First-principles data

Within r2SCAN+U, SrCuGaTeO6 (P-1, no. 2) is found to have a volume of 13.3 Å³ per atom.
Within r2SCAN+rVV10, Cs2K2MgIn2As4 (Pban, no. 50) is found to have a formation energy of -0.65 eV per atom.
the ordered MnCoNiSn0.5Ge0.5 (001) surface (Amm2, no. 38) was studied in DFT-r2SCAN, where its surface energy equals 1.43 J/m².
Cu6Zn7Al4Se16 (P1, no. 1) was studied in DFT-r2SCAN, where its magnetic moment equals 0.00 μB per atom.
the Mn3NiSb3 (101) surface (Pnma, no. 62) was studied in DFT-r2SCAN, where its work function equals 4.48 eV.
Cs2SrF4 (Pbam, no. 55) was studied in r2SCAN+rVV10, where its shear modulus equals 12 GPa and its Young's modulus equals 31 GPa.
La3Bi5O8I8 (Cmm2, no. 35) was studied in DD-RSH-CAM with spin-orbit coupling, where its calculated band gap equals 3.13 eV.
Experiment gives SrMnO3 (4H hexagonal perovskite, P63/mmc) a band gap of 2.5 eV (film, UV-Vis transmission). Within DFT-HSE06, SrMnO3 (R-3m, no. 166) is found to have a calculated least direct gap of 3.75 eV, a density of 5.37 g/cm³ and an energy above competing phases of 13 meV/atom.
TmI3 (Cmcm) was studied in r2SCAN+rVV10, where its shear modulus equals 8 GPa and its Young's modulus equals 21 GPa.
Th10Pt8Sn5 (P4/mbm, no. 127) was studied in DFT-r2SCAN, where its shear modulus equals 34 GPa and its Young's modulus equals 92 GPa.
Within a learned potential, on a structure that the potential relaxed and DFT didn't, Co10Ag14Ge3 (P-3, no. 147) is found to have a volume by a learned potential, on a structure that it relaxed and DFT didn't of 14.49 Å³ per atom, a formation energy by a learned potential, on a structure that it relaxed and DFT didn't of 0.075 eV per atom and an energy above rivals by a learned potential, on a structure that it relaxed and DFT didn't of 134 meV per atom.
Within DFT-r2SCAN, the Ag4SiO4 (110) surface (P4_2/n, no. 86) is found to have a surface energy of 0.66 J/m².